DFT results

According to HSE06, SrLiBi [P6̄m2, #187] (remark: without LO-TO splitting) has an ω_max(Γ) of 364 cm^-1.
At the M05 level, Ba₃Pb₃Sr₂Ta₄O₁₈ [P6̄, #174] shows a computed band gap of 4.45 eV.
According to AM05, Sc₄GaC₂Sb [P6̄m2, #187] (remark: doubtful: the average over energy may be far from the value at the Fermi level itself, and can even change the other way) has a density of states N(E) averaged over approximately EF ± 0.2 eV of 0.402 states/eV per atom.
At the DD-RSH-CAM level, CdS [R3m, #160] shows a computed minimum direct energy gap of 2.656 eV. As measured, CdS (wurtzite, P63mc) has a band gap of 2.41 eV (300 K).
According to rigid-ion Morse (force field), Mg₅NiO₆ [C2/m, #12] has a bulk elastic modulus of 172 GPa.
At the rMS-RPBEl level, Hf₂ZrVN₂ [Pm, #6] shows a density of states N(E) averaged over approximately EF ± 0.2 eV of 0.460 states/eV per atom.
At the PBEsol level, Y2IrNiB2N2 [P-4m2] shows a bulk elastic modulus of 212 GPa.
According to TM, Sc₃FeRh₂ [P4/mmm, #123] has a computed band gap of 0.00 eV.
At the PET-MAD-S 1.6 (machine-learned potential) level, PdSnF₆ [R3̄m, #166] shows a V/N of 12.8 Å^3/atom.
At the r2SCAN+SOC level, TiW₃CN₃ [Pmm2, #25] shows an enthalpy of formation of -0.71 eV/atom.
According to HSEsol, Ru₇Pd [Im3̄m, #229] (remark: without LO-TO splitting) has an ω_max(Γ) of 254 cm^-1.
According to PBEsol, Hg₂PbSSe₂ [P3m1, #156] has a V/N of 30.5 Å^3/atom.
At the PBEsol level, YScZn₄ [C2/m, #12] shows a density of states N(E) averaged over approximately EF ± 0.2 eV of 0.699 states/eV per atom, a modulus of rigidity (Hill average) of 35.52 GPa, a polycrystalline Young's modulus (Hill) of 92.23 GPa, a Poisson's ratio (Voigt–Reuss–Hill average) of 0.298, a longitudinal sound velocity vl (polycrystalline) of 4.456 km/s and a shear sound speed (polycrystalline) of 2.389 km/s.
According to PET-OMat-S+D3(BJ) (machine-learned potential), α-Si₃N₄ has a V/N of 10.5 Å^3/atom. As measured, Si3N4 (P31c) has a volume of 10.49 Å³/atom (diffraction).
At the r2SCAN level, Mg₂ScPd₂ [C2/m, #12] (+1.6% uniaxial strain parallel to [001]) shows a lowest zone-centre optic mode frequency (negative when imaginary) of 84.99 cm^-1.
At the r2SCAN level, HfPdSi [Pnma, #62] shows a modulus of rigidity (Hill average) of 101.4 GPa, a polycrystalline Young's modulus (Hill) of 256.8 GPa, a Poisson's ratio (Voigt–Reuss–Hill average) of 0.266, a longitudinal sound velocity vl (polycrystalline) of 5.421 km/s, a shear sound speed (polycrystalline) of 3.059 km/s and a θD from the mean sound velocity of 402.1 K.